First-principles data

ZrMnCoGe (F-43m) by DFT-PBEsol -> lowest optical phonon at the zone centre (negative if imaginary) 198.8 cm⁻¹
BaCaB2O5 (C2) by DFT-PBEsol (remark: without LO-TO splitting) -> top optical phonon 1325 cm-1
NiPtB2 (I-4m2), at 4.5 GPa by HISS+SOC -> volume 11.8 Å³/atom
ordered Al0.25Ga0.75SF (P3m1) by HSE06+D3(BJ) -> lowest optical phonon at the zone centre (negative if imaginary) 73.23 cm⁻¹
FeIrCu2 (P4mm) by DFT (r2SCAN) (remark: not the ground state) -> volume 12.5 Å³/atom
AlCu (P6/mmm), +1.2% uniaxial strain along [1-100] by SevenNet-0 (machine-learned potential) -> lowest optical phonon at the zone centre (negative if imaginary) -91.98 cm⁻¹
SrHfPt2 (P4/mmm) by DFT (r2SCAN) (remark: without LO-TO splitting) -> top optical phonon 156 cm-1
ordered Sn0.5Ge0.5S0.5Se0.5 (Pmn2_1) by r2SCAN+rVV10 -> volume 24.2 Å³/atom
NaLiCdO2 (P3m1), +3% biaxial strain in the (11-20) plane by hybrid DFT (HSE06) -> calculated band gap 2.29 eV
Ca2MoInN (P4/mmm) by hybrid DFT (HSE06) (remark: without LO-TO splitting) -> top optical phonon 445 cm-1
CdInAlSe3Te (P1), +1.2% uniaxial strain along [100] by DFT-PBEsol (remark: without LO-TO splitting) -> top optical phonon 353 cm-1
Bi4Se3O4 (Amm2), -3.6% biaxial strain in the (010) plane, other dimensions held by hybrid DFT (HSE06) -> calculated smallest direct gap 1.930 eV, energy relative to the unstrained cell 29.29 meV/atom, mean in-plane stress, positive in tension -7.300 GPa
TaIrCoAl (R3m), -3% biaxial strain in the (110) plane by SCAN0 -> net moment 0.00 μB/atom
V3TiC2Ge2 (P3m1) by DFT-PBEsol -> phonon-limited resistivity at 300 K 28.9 μΩ cm
NiZnGe (P4/nmm) by DFT-PBEsol -> lowest optical phonon at the zone centre (negative if imaginary) 99.29 cm⁻¹, resistivity from phonons at 300 K (in the basal plane) 14.21 μΩ cm, resistivity from phonons at 300 K (along c) 12.73 μΩ cm, electron-phonon coupling constant λ 0.417, electrons' mean free path at 300 K 7.021 nm
CrVO4-type gallium phosphate, on the lattice of AlPO4 by hybrid DFT (HSE06) -> calculated smallest direct gap 6.072 eV; vs experiment: unstrained GaPO4 (P3121): band gap = 7.1 eV
ordered HgSi0.25Ge0.75 (Pmm2) by SOGGA -> energy of formation 0.22 eV/atom
ScGaZnO4 (R3m), -0.75% biaxial strain in the (0001) plane by DFT-PBEsol -> static permittivity 15.6
MgZr3 (I4/mmm) by DFT (r2SCAN) -> phonon-limited resistivity at 300 K 67.3 μΩ cm
Ga7P2As2Sb3 (R3m), on the lattice of In7P2As2Sb3 by DFT-PBEsol -> lowest optical phonon at the zone centre (negative if imaginary) 28.55 cm⁻¹
MgTiN2 (I41/amd), on the lattice of MgTaN2 by DFT-PBEsol -> density of states within about 0.2 eV of the Fermi level 0.025 states/eV per atom
Li2BeZnSb2 (P-4m2) by PET-OMat-S (machine-learned potential) -> bulk modulus 48 GPa
BaAl (Pm-3m) by DFT (r2SCAN) -> density 3.782 g/cm³, mean distance to the nearest neighbour 3.605 Å, lattice constant a 4.163 Å, mean distance from the Al site to its 8 nearest neighbours 3.605 Å; vs experiment: BaAl (phase not stated): density = 3.924 g/cm³ (X-ray density)
BiVO4 (bismuth vanadate) (C2) by r2SCAN+D3(BJ)-ATM -> static permittivity 18.5; vs experiment: BiVO4 (C2/c): static permittivity = 68 (ceramic, microwave frequency)
ordered In0.5Al0.5P0.5As0.5 (Pmm2), -0.75% uniaxial strain along [001] by hybrid DFT (HSE06) -> lattice constant a 4.091 Å, lattice constant b 4.104 Å, lattice constant c 11.50 Å, density 4.261 g/cm³, mean distance to the nearest neighbour 2.480 Å, shortest distance from As to its first shell of neighbours 2.462 Å
KInCl4 (I-4) by DFT (LDA) (remark: without LO-TO splitting) -> top optical phonon 332 cm-1
InGa2N2As (P3m1), at 10 GPa by DFT (r2SCAN) -> lattice constant a 3.472 Å, lattice constant c 8.663 Å, density 6.558 g/cm³, mean distance to the nearest neighbour 2.004 Å, shortest distance from As to its first shell of neighbours 2.287 Å, longest distance from As to its first shell of neighbours 2.541 Å
ordered Si0.1Ge0.9 (R3m) by DFT (r2SCAN) -> hole mass (harmonic mean over directions) 0.075 m_e
half-Heusler NbIrGe (F-43m), +3% uniaxial strain along [111], other dimensions held by r2SCAN50 -> calculated band gap 3.56 eV
AuTlBr4 (C2/m), -0.75% biaxial strain in the (010) plane by r2SCAN+rVV10 -> volume 32.1 Å³/atom
SrAg2SiSTe3 (Cm), on the lattice of BaAg2SiSTe3 by hybrid DFT (HSE06) -> lowest optical phonon at the zone centre (negative if imaginary) 16.94 cm⁻¹
CaZnO2 (Cmcm) by DFT-PBEsol (remark: without LO-TO splitting) -> top optical phonon 625 cm-1